DFT results

crystal, symmetry, case, functional, result, experimental value
beta-Mo8O23, -, no spin, r2SCAN+rVV10, ΔH_f -2.10 eV per atom, "Mo8O23 (P2/c): formation enthalpy = -5823.8 kJ/mol, or -1.9471 eV/atom (298 K)"
FeGaO2F2, I41md, -, r2SCAN+U, crystal density 5.01 g/cm³, -
Bi2Sn2TeCl5, R-3m, -, r2SCAN+rVV10, ΔH_f -0.88 eV per atom, -
PtZn, Pm-3m, -, PBE, V/N 14.6 Å³/atom, PtZn (P4/mmm): volume = 14.40 Å³/atom (diffraction)